Simulation summary

formula & symmetry & system & theory & remark & result & experiment \\
\hline
C1 S2 & Pnma, No. 62 & external pressure of 1 GPa & MACE-MPA-0+D3(BJ) (machine-learned potential) & doubtful: it relaxed to a cell whose proportions differ from the given one's by over 8%; without LO-TO splitting & highest zone-center phonon frequency 1540 cm⁻¹ & C1 S2 (Cmce) at ambient pressure: highest zone-centre phonon = 1530 cm⁻¹ (ATR infrared) \\
CdI2-type HfSe₂ & - & ε_[1-100] = +1.5%, uniaxial & r2SCAN+rVV10 & doubtful & mean electron effective mass 0.48 electron masses & - \\
In2 Nb1 Ru8 Sc5 & P2/m, No. 10 & - & N12 & - & volume 16 Å³ per atom & - \\
F3 Kr1 & P2₁/c, No. 14 & - & r2SCAN+D3(BJ) & - & calculated smallest direct gap 3.117 eV & - \\
Ni1 Pd2 & I4/mmm, No. 139 & ferromagnetic & HSE & doubtful: the run may have ended in a false, metastable or unconverged electronic or spin state & net magnetic moment 0.6 μB per atom & - \\
Co2 Hg1 Rh1 Sc4 & R-3m, No. 166 & - & r2SCAN+rVV10 & - & net magnetic moment 0.3 μB per atom & - \\
Pd1 Ta1 & P4/nmm, No. 129 & - & r2SCAN+SOC & - & density of states within about 0.2 eV of the Fermi level 0.540 states/eV per atom & - \\
ordered Hg₀.₂₅Zn₀.₇₅S & P3m1, No. 156 & +1% equibiaxial strain in (0001) & evGW0@r2SCAN & - & calculated smallest direct gap 2.056 eV & - \\
Se & C2/c, No. 15 & +1% equibiaxial strain in (001) & PET-OMat-S+D3(BJ) (machine-learned potential) & - & energy relative to the unstrained cell 0.540 meV/atom; mean in-plane stress, positive in tension 0.301 GPa & - \\
Mg6 Se1 Te5 & C2/m, No. 12 & ε_[010] = -1.2%, uniaxial & TPSSh & - & calculated smallest direct gap 1.350 eV & - \\
Al1 Ga6 Mg1 & P4/mmm, No. 123 & external pressure of 10 GPa & GGA-PBEsol & - & volume 15 Å³ per atom & - \\
Pt1 Ru2 Zr3 & P4/mmm, No. 123 & - & GGA-PBEsol & - & volume 17 Å³ per atom & - \\